Simulation summary

| Crystal | Symmetry | Case | Theory | V/N [Å³ per atom] | experiment |
|---|---|---|---|---|---|
| tetragonal Y₂TiRh₃ | P4/mmm, No. 123 | - | LDA | 17.2 | - |
| Li2HgI4 | P-42m | - | PBEsol | 35.2 | - |
| trigonal Hf₃Pt₂ | P3̄m1, No. 164 | - | PET-MAD-S 1.6 (machine-learned potential) | 20.8 | - |
| tetragonal Mg₂ZnO₃ | P4/nmm, No. 129 | ε_[100] = -1.5%, uniaxial | rigid-ion Morse (force field) | 9.3 | - |
| monoclinic ScAlN₂ | C2/m, No. 12 | - | TM | 10.0 | - |
| LiCuGa2S4 | I-4 | - | r2SCAN+rVV10 | 18.9 | - |
| rhombohedral Pb₄SSe₂Te | R3m, No. 160 | - | HSE06 | 29.8 | - |
| LaMnFeGe2 | I-4m2 | - | HSE03 | 19.8 | - |
| bismuthinite (Bi₂S₃) | Pnma, No. 62 | - | optB88-vdW | 25.5 | volume = 25.36 Å³/atom (diffraction) |
| orthorhombic TaWMo₂P₄ | Fmm2, No. 42 | - | r2SCAN | 14.8 | - |
| tetragonal Cd₅Se₄Te | I4/mmm, No. 139 | - | HSE06 | 24.1 | - |
| monoclinic TiP₄ | C2/m, No. 12 | - | LDA | 16.2 | - |
| tetragonal KO₄Cl | I4̄2m, No. 121 | - | OFR2 | 16.4 | KO4Cl (Pnma): volume = 14.80 Å³/atom (120 K, diffraction) |
| monoclinic Mg₆NbV₂Pb₃ | C2/m, No. 12 | - | r2SCAN | 20.6 | - |
| spinel GeSi₂N₄ | - | under 2.5 GPa pressure | PBEsol | 8.7 | - |
| trigonal LaMgNi₂Ga₂ | P3̄m1, No. 164 | under 9 GPa pressure | AM05 | 16.2 | - |
| NaCl-type GaN | - | ε_[001] = +1%, uniaxial | PET-MAD-S 1.6 (machine-learned potential) | 9.4 | unstrained GaN (P63mc): volume = 11.52 Å³/atom (diffraction) |
| tetragonal InGa₂Al₂P₅ | I4̄m2, No. 119 | - | r2SCAN | 21.4 | - |
| monoclinic Ca₂MgN₂ | C2/m, No. 12 | - | AM05 | 17.1 | - |
| rhombohedral VRh₃ | R3̄m, No. 166 | - | HISS | 13.1 | VRh3 (Pm-3m): volume = 13.66 Å³/atom (diffraction) |
| 1T-NbSe2 | P-3m1 | +1.5% uniaxial strain along [1-100] | GFN1-xTB (tight binding) | 17.4 | unstrained NbSe2 (P-6m2): volume = 21.56 Å³/atom (diffraction) |
| monoclinic Nb₃C₂ | C2/m, No. 12 | - | PET-MAD-S 1.6 (machine-learned potential) | 13.2 | - |
| Ti6Ga2C | P4/mmm | - | r2SCAN | 15.1 | - |
| CoNiSn4 | R-3m | - | HSE12s | 19.3 | - |